When trigonal Ge11Si (P3m1) is calculated with r2SCAN, the V/N is 23 Å^3/atom. We ran PET-OMat-S (machine-learned potential) on trigonal HfCrTaN3 (P3m1) and found that its V/N is 10 Å^3/atom. When Ge2SbGaTe5 (P3m1) is calculated with rev-vdW-DF2, the V/N is 28 Å^3/atom. We ran SevenNet-l3i5 (machine-learned potential) on rhombohedral SnGe3Se4 (R3m) and found that its V/N is 26 Å^3/atom. In the lab, unstrained BP (F-43m) shows a volume of 11.68 Å³/atom (diffraction). When hexagonal BP (P-6m2) (+2% biaxial strain in the (0001) plane) is calculated with LDA, the V/N is 16 Å^3/atom. When rhombohedral LiScF4 (R-3m) is calculated with PBE, the V/N is 11 Å^3/atom. We ran PW91 on hexagonal KPb2SbF2 (P-6m2) (at 2 GPa) and found that its V/N is 25 Å^3/atom. When rhombohedral InGaAl2O6 (R3) is calculated with LDA, the V/N is 10 Å^3/atom. When cubic CdZn3Te4 (P-43m) is calculated with Stillinger-Weber (force field), the V/N is 30 Å^3/atom. In experiments on CoO (Fm-3m), the volume is 9.71 Å³/atom (diffraction). We ran PET-OMat-S (machine-learned potential) on CoO (P63/mmc) (remark: doubtful: it relaxed to a cell whose proportions differ from the given one's by over 8%) and found that its V/N is 10 Å^3/atom. We ran PBE on rhombohedral Cd2AlNbS6 (R3) (+1.5% biaxial strain in the (11-20) plane) and found that its V/N is 22 Å^3/atom. Experiment gives Sb2O3 (Fd-3m) a volume of 17.34 Å³/atom (diffraction). When Sb2O3 (Fdd2) is calculated with PET-MAD-S 1.6+D3(BJ) (machine-learned potential), the V/N is 20 Å^3/atom.